Computed values

formula  space group  system  observed  functional  remark  theoretical band gap [eV]
ordered In0.5Al0.5N(11-20) slab  P3m1  slab thickness = 8.3 Å  In0.5Al0.5N (alloy, wurtzite, P63mc): optical gap 2.56 eV (film, sputtered on sapphire, degenerate n-type 10^20-10^21 cm-3, Burstein-Moss shifted)  HSE06@PBE  -  2.10
Bi2Br3I3  Cm  -  -  PBE0@PBE  -  3.63
In  -  (001) film, about 7 Å thick, with Al for the outermost In  -  GGA-PBEsol  -  0.00
ordered KCl0.6Br0.4  Immm  -  -  GGA-PBEsol  -  4.58
VZr  Pm-3m  -  -  GGA-PBE  -  0.00
NiSiAs(1 1 0) slab  F-43m  slab thickness = 5.9 Å  -  revPBE  -  0.00
ordered Cd0.5Zn0.5Te(1 1 0) slab  I-42d  slab thickness = 4.5 Å  -  HSE06@PBE  -  2.91
InTaO4  -  (001) film, about 8 Å thick, with Se for the outermost O  -  HSE06@PBE  -  1.17
Al6NbTi(0 1 0) slab  C2/m  slab thickness = 3.8 Å  -  GGA-PBE  -  0.00
wurtzite CdS  P63mc  (10-10) surface, 10.7 Å film  bulk CdS (wurtzite, P63mc): band gap 2.42 eV (at Γ)  PBE0@PBE  -  3.09
ordered Hf0.5Ti0.5O2(1 0 0) slab  C2/m  slab thickness = 15.1 Å  Hf0.5Ti0.5O2 (orthorhombic, Pbcn): optical gap 3.42 eV (film, annealed, indirect allowed transition, XPS Hf:Ti 0.38:0.62, optical absorption)  GGA-PBEsol  -  2.24
WTa2(1 0 0) slab  Fmmm  slab thickness = 6.4 Å  -  GGA-PBE  -  0.00
ordered GeS0.5Se0.5  P2_1/m  nanosheet, 1L  bulk GeS0.5Se0.5 (alloy, Pnma): band gap 1.38 eV (polarised absorption and photoreflectance)  PBE0@PBE  -  2.31
HgZnSe2  P3m1  (11-20) surface, 8.5 Å film  -  HSE  -  1.99
Lu2Si2O7  C2/m  -  optical gap 7.15 eV (10 K, exciton peak in synchrotron VUV luminescence excitation)  MS2  -  5.09
cubic GaP(1 1 0) slab  -  slab thickness = 17.5 Å  bulk GaP (F-43m): band gap 2.26 eV (approximate)  HSE06@PBE  -  1.75
BaLa2HfO6  -  (001) film, about 9 Å thick (on the ordered crystal's own axes)  -  HSE06@PBE  -  4.20
ZnCuNi2(1 1 0) slab  Fm-3m  slab thickness = 6.1 Å  -  GGA-PBE  -  0.00
MoCrB2  I41md  (110) surface, 6.4 Å film  -  WC  doubtful  0.00
ordered CaTe0.5Se0.5  P4/mmm  -  -  HSE06@PBE  -  2.59
Al2RbCsAs2O7  Imm2  -  -  PBEsol+D3(BJ)  -  3.67
alpha-cristobalite-like CO2  P41212  (100) surface, 4.1 Å film  -  GGA-PBEsol  -  4.71
wurtzite InP(10-10) slab  P6_3mc  slab thickness = 7.3 Å  InP (P63mc): band gap 1.42 eV (nanostructure, 300 K, photoluminescence)  HSE06@PBE  -  1.75
chalcopyrite GaCuSe2(1 1 0) slab  -  slab thickness = 5.9 Å  bulk GaCuSe2 (chalcopyrite, I-42d): band gap 1.7 eV (direct)  GGA-PBEsol  -  0.59
W3MoSi8  Cmmm  (010) surface, 11.8 Å film  -  LDA  -  0.00
CrCuSe2(11-20) slab  R3m  slab thickness = 3.7 Å  -  GGA-PBEsol  -  0.00
tetragonal InTlSe2  I4/mcm  -  band gap 1.2 eV (indirect)  HSE06@PBE  -  1.14
GaScAl2Mg6O12  Pm  -  -  GGA-PBE  -  3.29
LiNbO3-type TaLiO3  -  -  band gap 4.6 eV  GGA-PBE  -  3.77
Ga5InN6  R3  -  -  HSE06@PBE  -  2.59
L10 AuCu  P4/mmm  (110) surface, 12.3 Å film  -  LDA  -  0.00
rock-salt KF  -  -  band gap 10.9 eV  GGA-PBEsol  -  6.19